Computed values

W(110) with a top layer of composition W0.75Zr0.25; RPBE (remark: the added element's arrangement is assumed); electron work function: 4.26 eV
IrSi in Pnma, (110) slab, outer planes as cut: Si/Ir2/Si/Si at depths of 0.0/0.5/1.0/1.4 Å, axes: 5.6 × 3.3 × 6.3 Å; optB88-vdW//rev-vdW-DF2 (remark: not checked against measurements); electron work function: 5.07 eV [measured: IrSi (Pnma): work function 5.08 eV (photoemission in UHV)]